Calculated properties

## MgMo2O4 in Fd-3m
DFT-HSE06 results
net moment: 0.00 μB/atom

## Mg4Rh3Ag in R-3m
DFT-r2SCAN results
net moment: 0.00 μB/atom

## Hf5Ga2C3 in R-3m
DFT-r2SCAN results
net moment: 0.00 μB/atom

## Ba3AlSb3 in Cmce
DFT-r2SCAN results
net moment: 0.00 μB/atom

## Th2CN in R-3m
DFT-r2SCAN results
net moment: 0.00 μB/atom

## Ag2MgSnS4 in P-42m
DFT-r2SCAN results
net moment: 0.00 μB/atom

## Sr2CuTeO6 in I4/m
r2SCAN+U+rVV10 results
net moment: 0.00 μB/atom

## FeCo6 in C2/m
DFT-r2SCAN results
net moment: 2.05 μB/atom

## V3O6(AsO4) in P-4
r2SCAN+U results
net moment: 0.00 μB/atom

## MgGa in I41/a
DFT-r2SCAN results
net moment: 0.00 μB/atom

## MoMnPt6 in P4/mmm
DFT-r2SCAN results
net moment: 0.72 μB/atom

## A15 Mo3Os in Pm-3n
DFT-r2SCAN results
net moment: 0.00 μB/atom

## thorium monosilicide in Pnma
DFT-PBEsol results
net moment: 0.00 μB/atom

## PdSeI in P42/mmc
optB86b-vdW results
net moment: 0.00 μB/atom

## ScNi4Au in F-43m
DFT-r2SCAN results
remark: the magnetic order is undecided
net moment: 0.20 μB/atom

## ScSbS4 in P-1
r2SCAN+rVV10 results
net moment: 0.00 μB/atom

## CdF2 in P42/mnm
DFT-r2SCAN results
net moment: 0.00 μB/atom

## LiMgSb in P63mc
DFT-r2SCAN results
net moment: 0.00 μB/atom

## TiMoN2 in P-6m2
DFT-r2SCAN results
remark: the magnetic order is undecided
net moment: 0.08 μB/atom

## K6Li2MnW6O24·12H2O in R-3m
r2SCAN+U+rVV10 results
remark: the magnetic order is undecided
net moment: 0.04 μB/atom

## Fe3GaAl2 in P4/mmm
DFT-r2SCAN results
net moment: 0.00 μB/atom

## W2Si in Fddd
DFT-r2SCAN results
net moment: 0.00 μB/atom

## Mn2CoGa in Fm-3m
DFT-r2SCAN results
net moment: 2.12 μB/atom
lab value: Mn2CoGa (F-43m): saturation moment per atom 0.5125 μB (polycrystal, 5 K, SQUID VSM magnetisation)

## CaMn2O4 marokite
r2SCAN+U results
net moment: 0.00 μB/atom